Simulation summary

Within vdW-DF-cx, 1T-MoTe2 in P-3m1 is found to have a net magnetic moment of 0.00 μB/atom.
Within HSE06, Bi$_{2}$CaH$_{2}$Mn$_{2}$Sr in Pmma is found to have a theoretical band gap of 0.76 eV.
Within AMSET without the carriers' screening of phonons (r2SCAN's bands fitted to HSE06's, with spin-orbit coupling), GaRbSb$_{4}$ in Pnma (temperature: 600, bands: hse06, carriers: electrons, doping: 19) is found to have a rate at which polar phonons scatter electrons in the pure crystal at 600 K of 28.8 per ps and a Seebeck coefficient with 10¹⁹ electrons per cm³ at 600 K by AMSET of -252 μV/K.
Within r2SCAN+rVV10, HgTe$_{5}$ in P3$_{2}$21 is found to have a formation energy of -0.04 eV/atom.
the (1 1 0) GaPt$_{2}$ surface in Fm$\bar{3}$m was studied in r²SCAN, where its surface energy equals 1.63 J/m2.
Within r2SCAN+rVV10, CdHgS$_{4}$Sn in I$\bar{4}$ is found to have a bulk modulus of 36 GPa.
the (0 0 1) ScV$_{4}$C$_{4}$H surface in I4/m was studied in r²SCAN, where its surface energy equals 1.68 J/m2.
BiO$_{2}$Y$_{2}$ in I4/mmm was studied in r2SCAN+rVV10, where its density equals 6.97 g/cm³, its energy above competing phases equals -67 meV/atom, its cohesive energy equals 6.36 eV/atom and its states at Fermi level equals 0.12 per eV per atom.
Cu2Te in P-3m1 was studied in HSE06, where its theoretical band gap equals 0.00 eV. In experiments on Cu2Te (hexagonal), the band gap is 1.1 eV (300 K, direct, uncertain).
B$_{2}$Cs$_{2}$O$_{12}$RbTa$_{3}$ in Cm was studied in PBE0, where its theoretical band gap equals 5.12 eV.
Within r²SCAN, Rh3Sn2Ge in P-62m is found to have a volume of 18.7 Å³/atom.
Fe2Co in I4/mmm was studied in r2SCAN, with independent particles, where its film's extinction coefficient k at 193 nm equals 1.54 and its film's refractive index n at 193 nm equals 0.92.
the (10$\bar{1}$1) MoO$_{3}$ surface in R$\bar{3}$ was studied in r²SCAN, where its surface energy equals 0.37 J/m2.
OSTi in P2$_{1}$3 was studied in r2SCAN+rVV10, where its density equals 4.05 g/cm³, its energy above competing phases equals 80 meV/atom and its cohesive energy equals 5.98 eV/atom.
BeSiS3 in P42/mnm (temperature: 300) was studied in r2SCAN+rVV10, where its lattice thermal conductivity along c at 300 K by the Boltzmann equation in r2SCAN equals 21.20 W/(m K).
Within r2SCAN+rVV10, Ba$_{7}$LaSi$_{16}$ in P$\bar{3}$m1 is found to have a density of 4.34 g/cm³, an energy above competing phases of 28 meV/atom, a cohesive energy of 4.51 eV/atom and a states at Fermi level of 0.25 per eV per atom.
Within HSE06, BeBr$_{4}$Se$_{4}$Zn$_{5}$ in P222 is found to have a theoretical least direct gap of 2.87 eV, a density of 4.15 g/cm³ and an energy above competing phases of 5 meV/atom.
AgBr$_{4}$Cl$_{2}$Cs$_{2}$Ga in I4/mmm was studied in r2SCAN+rVV10, where its net magnetic moment equals 0.00 μB/atom.
Within r²SCAN, SbBO3 in R-3c is found to have a volume of 12.3 Å³/atom.
The (011) surface of Zn4Sb2Te3 in P2221 was studied in r2SCAN+rVV10 (remark: may be polar), where its surface energy equals 0.49 J/m2.
GaIrMgZr in P$\bar{3}$ was studied in r²SCAN, where its formation energy equals -0.67 eV/atom.
Pd$_{6}$S$_{8}$Te in Fm$\bar{3}$m was studied in r2SCAN+rVV10, where its density equals 4.88 g/cm³, its energy above competing phases equals 126 meV/atom and its cohesive energy equals 3.85 eV/atom.
Within HSE06, orthorhombic GeS in Pnma is found to have a theoretical least direct gap of 1.70 eV and a theoretical band gap with spin-orbit coupling of 1.68 eV. As measured, GeS (Pnma) has a smallest direct gap of 1.6 eV (single crystal, room-temperature absorption) and a band gap of 1.59 eV (single crystal, room-temperature absorption).
The (21-31) surface of Si2O3(CN2) in R32 was studied in r2SCAN+rVV10 (remark: may be polar), where its surface energy equals 1.19 J/m2.